Computed values

crystal, symmetry, method, remark, result, observed
Ir, -, vdW-DF-cx, -, magnetic moment per atom 0.00 μB per atom, -
K2Si4O9, P63/m, r2SCAN+D4, -, average volume per atom 11.9 Å^3/atom, volume 12.00 Å³/atom (diffraction)
CeIn3, Pm-3m, rev-vdW-DF2, in its own antiferromagnetic order, magnetic moment per atom 0.00 μB per atom, -
stannite Cu2CdSnSe4, I-42m, vdW-DF3-opt2, -, formation energy per atom -0.34 eV per atom, -